Calculated properties

formula; space group; case; functional; remark; result; experiment
Si4GeC3; P-43m; -; PET-OMAD-S (machine-learned potential); -; atomic volume 12.6 Å³ per atom; -
monoclinic Li2MnO2F(010) slab; Cc; d_slab = 4.4 Å; GGA-PBEsol; -; net magnetic moment μ 0.67 Bohr magnetons per atom; -
hexagonal LaAu2(10-11) slab; P6/mmm; d_slab = 8.1 Å; LDA (VWN); -; mean density of states in a window of roughly ±0.2 eV centred on EF 0.771 states/eV per atom; -
rhombohedral In2PAs(11-20) slab; R3m; d_slab = 6.4 Å; GGA-PBE; -; computed VBM–CBM gap 0.64 eV; -
monoclinic P2Se3 (diphosphorus triselenide); P21/c; two-dimensional structure, 2 monolayers; PBE+D3(BJ); -; valence band maximum below the vacuum level 5.28 eV; -
CsCl-type LiHg; Pm-3m; neutral Va_Hg, supercell of 32 atoms, under mercury-rich conditions; AM05; -; defect formation energy 1.64 eV; -
vacancy-ordered double perovskite cesium hexabromoplatinate(IV); Fm-3m; neutral Va_Br, 36 atoms per supercell; SCAN; -; "computed max. energy gap near EF 0.864 eV; computed occupied-unoccupied gap 0.864 eV"; undoped Cs2PtBr6 (Fm-3m): optical gap = 1.88 eV (powder)
α-BiB3O6; C2; neutral O vacancy (site 3 of 3), 30-atom cell; vdW-DF-cx; -; "computed max. energy gap near EF 2.796 eV; computed occupied-unoccupied gap 2.796 eV"; undoped BiB3O6 (C2): band gap = 4.55 eV (single crystal)
hexagonal TaNbCo6; P-6m2; -; r²SCAN; -; mean density of states in a window of roughly ±0.4 eV centred on EF 0.870 states/eV per atom; -
monoclinic AuAgTe4; P2/c; neutral Va_Ag, 24 atoms per supercell; GGA-PBEsol; -; computed occupied-unoccupied gap 0.000 eV; -
rhombohedral InTe (indium(II) telluride); R3m; two-dimensional structure, 3 monolayers; PBE+D3(BJ); doubtful; valence band maximum below the vacuum level 4.88 eV; -
rhombohedral Ni2Cu3(10-11) slab; R-3m; d_slab = 6.5 Å; GGA-PBE; -; work function Φ 4.61 eV; -
cubic Li2AgAl; F-43m; neutral Va_Li (next to 4 Ag and 4 Li), 32-atom simulation cell, with respect to the elemental phases; r²SCAN; doubtful; defect formation energy 1.34 eV; -
rhombohedral Al4C3; R-3m; neutral C vacancy (5-fold site), 28-atom cell, C-rich; r²SCAN; doubtful: it includes the strain energy of another functional's geometry; defect formation energy 3.61 eV; -
tetragonal Th2AsP; P4/mmm; -; r2SCAN+D4; -; "mean density of states in a window of roughly ±0.4 eV centred on EF 0.672 states/eV per atom; mixing enthalpy with respect to Pm-3m ThP and Pm-3m ThAs 11.35 meV/atom"; -
HfTiSi4; Amm2; (010) surface, 7.2 Å film; GGA-PBE; -; "avg. NN distance rNN 2.496 Å; film thickness measured between the outermost atomic centers 6.031 Å; separation of the closest pair of atoms 2.368 Å"; -
stishovite (silicon dioxide); -; (001) slab, d_slab = 6.7 Å; r2SCAN+D3(BJ)-ATM; -; valence band maximum below the vacuum level 7.16 eV; SiO2 (amorphous): ionisation energy = 9.4 eV
PbSnSe2; R-3m; (11-20) surface, 8.5 Å film; GGA-PBEsol; -; CBM depth below vacuum 3.81 eV; -
W3MoS4Se4; P1; neutral Se vacancy (site 4 of 4), 24-atom cell; PBE+D3(BJ); -; "average outward movement of the atoms coordinating the defect site -0.067 Å; maximum change in position of a host atom 0.109 Å"; -
orthorhombic Ni5AuZn6; Pmmm; Pd_Ni (next to 4 Ni and 8 Zn), site fraction 1/10; GGA-PBE; -; mean density of states in a window of roughly ±0.4 eV centred on EF 0.341 states/eV per atom; -
trigonal CuInO2 (copper indium oxide); P3m1; (11-20) slab, d_slab = 6.9 Å; revPBE; -; work function Φ 4.50 eV; -
orthorhombic Hf3Zr2N5; Immm; -; PET-OMAD-S (machine-learned potential); -; bulk modulus B0 257 GPa; -
GeSSe; -; neutral Se vacancy in a sheet, under -1% of biaxial strain in its plane, 36-atom cell; GGA-PBEsol; -; "thickness t measured between outermost atomic centres 3.051 Å; average outward movement of the atoms coordinating the defect site 0.255 Å; maximum change in position of a host atom 0.257 Å"; -
In6P2As2BiSb; C2; -; HSE; doubtful: it includes the strain energy of another functional's geometry; mixing enthalpy with respect to Imm2 In3PAsSb and Imm2 In3PAsBi 4.689 meV/atom; -